DFT results

hexagonal Ni7Nb [P-6m2]
functional: SevenNet-l3i5 (machine-learned potential)
GH: 62.57 GPa
Young's modulus (Voigt–Reuss–Hill average): 170.7 GPa
elastic modulus C11: 291.5 GPa
elastic modulus C12: 178.4 GPa
elastic modulus C13: 152.4 GPa
elastic modulus C33: 340.7 GPa

trigonal SnSiO4 [P321]
functional: rSCAN
remark: doubtful: it includes the strain energy of another functional's geometry
formation enthalpy: -2.23 eV/atom

orthorhombic Ca4Cs4AsPSb2 [Aem2], under 3 GPa pressure
functional: PBE0
calculated smallest direct gap: 3.141 eV

tetragonal GaPd4Pt4 [I4/mmm]
functional: HSEsol
calculated E_gap: 0.00 eV

tetragonal Co12La [I4/mmm]
functional: PET-OMat-S (machine-learned potential)
formation enthalpy: -0.01 eV/atom

Cu4CdAl [C2/m]
functional: r2SCAN
bulk modulus K: 130 GPa

hexagonal VSe [P6_3/mmc], +1.6% [1-100] uniaxial strain
functional: PBEsol+SOC
remark: not the ground state
DOS within ~0.2 eV of EF: 0.983 states/eV per atom
highest spin moment of any atom: 2.306 μ_B
magnitude of the largest atomic orbital magnetic moment: 0.039 μ_B

orthorhombic NbLi3S2Se2 [Cmm2], (100) plane strained biaxially by +0.8%
functional: SOGGA
V/N: 28.3 Å³/atom

tetragonal LiBSe2 [I-42d], -1.5% [001] uniaxial strain
functional: MS0
me*: 0.41 m_0

Co2AgAl [P4/mmm]
functional: MACE-MPA-0 (machine-learned potential)
GH: 55.17 GPa
Young's modulus (Voigt–Reuss–Hill average): 145.8 GPa
elastic modulus C11: 178.4 GPa
elastic modulus C12: 109.1 GPa
elastic modulus C13: 124.7 GPa
elastic modulus C33: 152.2 GPa

monoclinic Sn2Zn2Sr [P2_1/m]
functional: r2SCAN
a: 4.678 Å
unit-cell parameter b: 4.594 Å
lattice constant c: 11.32 Å
crystallographic density Dx: 6.226 g/cm3
⟨dNN⟩: 2.848 Å
β (conventional cell): 90.96 °

cubic SnHgSrBa [F-43m]
functional: r2SCAN
a: 8.255 Å
crystallographic density Dx: 6.425 g/cm3
⟨dNN⟩: 3.575 Å

tetragonal Pd2USi2 [I4/mmm], (001) plane strained biaxially by +2.4%
functional: PBEsol
remark: doubtful: the result may have an error that comes from the set-up or the analysis
highest spin moment of any atom: 1.922 μ_B
observed: unstrained Pd2USi2 (I4/mmm): ordered moment 2.3 μB (for U)

rhombohedral SnHgNa2Cl6 [R3]
functional: WC
formation enthalpy: -1.49 eV/atom

PdAu2InBi [P3m1]
functional: HISS
calculated E_gap: 0.00 eV

orthorhombic Ge2AsP [Amm2]
functional: BEEF-vdW
calculated E_gap: 0.00 eV

trigonal K2CaSe2 [P-3m1]
functional: r2SCAN
crystallographic density Dx: 2.905 g/cm3
⟨dNN⟩: 3.096 Å
a: 4.745 Å
lattice constant c: 8.096 Å
mean distance d_avg of the 7 nearest atoms from the K site: 3.338 Å

CdGa4Sb4Se [Cm]
functional: SevenNet-0 (machine-learned potential)
formation enthalpy: -0.24 eV/atom

orthorhombic GaCu2Ni3 [Cmmm], +3% [001] uniaxial strain, lateral dimensions fixed
functional: r2SCAN
DOS within ~0.2 eV of EF: 0.573 states/eV per atom
E_strain: 6.435 meV/atom
uniaxial stress (+ tensile, − compressive): 6.040 GPa

monoclinic Hf2TeSeH2Br2 [Pm]
functional: HSE06+D3
calculated smallest direct gap: 2.489 eV
median optical transition energy E_med: 6.078 eV

monoclinic NiPt4Co2Mn [P2/m]
functional: PET-OMat-S (machine-learned potential)
V/N: 13.2 Å³/atom

Rb4NaLiB2P4 [Cm]
functional: r2SCAN
V/N: 28.1 Å³/atom

tetragonal AlInB2N4 [I-42m]
functional: LDA
calculated E_gap: 2.88 eV

triclinic Ta2Bi4O11 [P-1]
functional: SevenNet-0 (machine-learned potential)
V/N: 14.9 Å³/atom